First-principles data

| crystal | symmetry | system | method | atomic volume [Å3/atom] | observed |
|---|---|---|---|---|---|
| CrO | P42/m | - | r2SCAN+U | 11.0 | - |
| SnB2O3F2 | P31m, No. 157 | - | r2SCAN+rVV10 | 10.2 | - |
| Sm2Zn7Sb7 | R3m, No. 160 | - | DFT (r2SCAN) | 26.9 | - |
| Mn3Cu3GeAs2 | P4/nmm | - | DFT (r2SCAN) | 14.8 | - |
| half-Heusler LiAlSi | - | - | DFT (PBE) | 17.6 | volume = 17.38 Å³/atom (diffraction) |
| SrReO3 | Imma, No. 74 | - | DFT (r2SCAN) | 12.5 | - |
| CsCuSe3 | C2/c, No. 15 | - | r2SCAN+rVV10 | 28.7 | - |
| V3O5F | Pm | - | r2SCAN+U+rVV10 | 10.1 | - |
| Ta2Ir7B | C2/m, No. 12 | - | DFT (PBE) | 14.3 | - |
| ThTaO4Cl | C2/m, No. 12 | - | DFT (r2SCAN) | 19.0 | - |
| SrNiO2 | Cmcm | - | DFT (PBE) | 14.3 | volume = 14.34 Å³/atom (diffraction) |
| (C6H8O4)(Br2) | P-1, No. 2 | - | r2SCAN+D4 | 12.0 | - |
| mercurous sulfate | P2/c, No. 13 | - | DFT (PBE) | 18.5 | volume = 16.61 Å³/atom (diffraction) |
| PbGeF8 | C2/m, No. 12 | - | DFT (r2SCAN) | 13.8 | - |
| Li2NiGe | F-43m, No. 216 | - | DFT (r2SCAN) | 12.1 | - |
| BaBiO2F | Cmcm, No. 63 | - | r2SCANh | 19.5 | - |
| radium telluride | Fm-3m, No. 225 | NM calculation | DFT (r2SCAN) | 47.9 | - |
| Cs2Al2S3Br2 | P-1, No. 2 | - | DFT (PBE) | 37.1 | - |
| Na2CrTiO4 | C2/m, No. 12 | - | r2SCAN+U | 10.6 | - |
| Rb3FeO3 | C2/m, No. 12 | - | r2SCAN+rVV10 | 19.5 | - |
| U4BC3 | C2/m, No. 12 | - | DFT (r2SCAN) | 14.3 | - |
| Li11Mn5SbO18 | Cc, No. 9 | - | r2SCAN+U | 8.7 | - |
| YFe3Si2 | P6/mmm, No. 191 | - | DFT (r2SCAN) | 14.3 | - |
| gamma′-gallium selenide | - | - | HSE06+D3 | 23.8 | GaSe (P63/mmc): volume = 24.24 Å³/atom (diffraction) |
| BaFeOSI | C2/m, No. 12 | - | DFT (r2SCAN) | 29.4 | - |
| ZnCoAl4O8 | F-43m, No. 216 | - | r2SCAN+U | 9.5 | - |
| Ni7O8 | P4/mmm, No. 123 | - | r2SCAN+U | 9.5 | - |
| Ti2Rh6B | Fm-3m, No. 225 | - | DFT (r2SCAN) | 13.4 | - |
| Sr2CaF6 | P3112, No. 151 | - | DFT (r2SCAN) | 15.2 | - |
| LaAlTiO5 | C2/m, No. 12 | - | DFT (r2SCAN) | 10.9 | - |
| Hf6Rh3Au4Sn7 | R3, No. 146 | - | DFT (r2SCAN) | 22.6 | - |
| CuAlSi2N4 | I-4, No. 82 | - | HSEsol | 9.7 | - |